Computed values

compound, space group, case, method, remark, result, observed
VTiSi4, No. 22, -, DFT (PBE), -, density of states within about 0.2 eV of the Fermi energy 0.323 states/eV per atom, -
ZnB4Ge, Pmmm, on the lattice of ZnB4Sn, DFT-LDA, -, density of states within about 0.2 eV of the Fermi energy 0.245 states/eV per atom, -
AlYLa2O6, No. 123, -, DFT (PBEsol), -, electron effective mass 0.63 m₀, -
Hf2NbTi5Si8, Pmm2, +2.4% biaxial strain in the (010) plane, DFT (PBEsol), -, computed VBM–CBM gap 0.00 eV, -
Sn2Ag3Ni3, No. 160, -, DFT (PBE), -, average volume per atom 16.2 Å^3/atom, -
PdNi3Si4, Pm, -, DFT (PBEsol), without LO-TO splitting, maximum zone-center phonon frequency (no LO-TO splitting) 423 cm^-1, -
MnCoGe, P63/mmc, +2% biaxial strain in the (0001) plane, PET-OMat-S (machine-learned potential), -, "energy difference ΔE with respect to the unstrained lattice 10.44 meV atom⁻¹; average in-plane normal stress (+ tensile, − compressive) 6.537 GPa", -
Al2GaBN4, No. 1, -, DFT (PBE), "doubtful: the cells may differ in a second way, such as a distortion that only some of them made, so their differences needn't come from the stated change", average volume per atom 10.1 Å^3/atom, -
MgZnW2O8, P2, +1.2% uniaxial strain along [001], DFT (PBEsol), -, electron effective mass 1.93 m₀, -
AlB3P4, No. 44, -, PBE+D3(BJ), -, E_form 0.24 eV/atom, -
wurtzite BP, No. 186, -, DFT (PBE), -, electron effective mass 0.35 m₀, "BP (zincblende, F-43m): electron mass 0.67 m_e (300 K)"
SbSI, Pnma, +3% shear strain between [010] and [100], PBE+D3(BJ), -, electron effective mass 0.33 m₀, -
ordered GaP0.375As0.25Sb0.375, No. 6, -, SevenNet-0 (machine-learned potential), without LO-TO splitting, maximum zone-center phonon frequency (no LO-TO splitting) 316 cm^-1, -
ZrFeH2, Cmmm, -, DFT (PBE), doubtful, average volume per atom 9.3 Å^3/atom, -
Al4Mg3, No. 12, -1% biaxial strain in the (001) plane, rev-vdW-DF2, doubtful: it includes the strain energy of another functional's geometry, energy difference ΔE with respect to the unstrained lattice 5.243 meV atom⁻¹, -
anatase-type ZrO2, No. 141, -1% biaxial strain in the (110) plane, DFT-LDA, -, "energy difference ΔE with respect to the unstrained lattice 1.493 meV atom⁻¹; average in-plane normal stress (+ tensile, − compressive) -1.710 GPa", -
HgRb2F4, No. 139, at 2 GPa, r2SCAN meta-GGA, -, average volume per atom 19.8 Å^3/atom, -
HfS2, No. 227, -, DFT (PBE), -, electron effective mass 0.32 m₀, -
TiSi, No. 65, +1.2% biaxial strain in the (100) plane, PET-OMAD-S (machine-learned potential), without LO-TO splitting, maximum zone-center phonon frequency (no LO-TO splitting) 358 cm^-1, -
TiS2, No. 164, +3% biaxial strain in the (0001) plane, PBE+D3(BJ), -, average volume per atom 18.8 Å^3/atom, unstrained TiS2 (P-3m1): volume 19.14 Å³/atom (diffraction)
L12 AlFe3, -, spins ferromagnetic, DFT-LDA, -, net spin moment 1.74 μ_B/atom, AlFe3 (Fm-3m): saturation moment per atom 1.3 μB
TiO2, P42/nmc, on the lattice of HfO2, GW (G₀W₀@PBE), -, computed VBM–CBM gap 2.83 eV, "unstrained TiO2 (anatase, I41/amd): band gap 3.2 eV (bulk value)"
ScInCu2O4, No. 162, +1.5% uniaxial strain along [0001], DFT (PBE), -, harmonic average of the effective mass of holes over crystal directions 2.703 m₀; energy difference ΔE with respect to the unstrained lattice 2.296 meV atom⁻¹; tension-positive uniaxial stress 3.654 GPa, -
ordered W0.5Mo0.5N, No. 156, +0.75% biaxial strain in the (11-20) plane, AM05, -, average volume per atom 11.6 Å^3/atom, -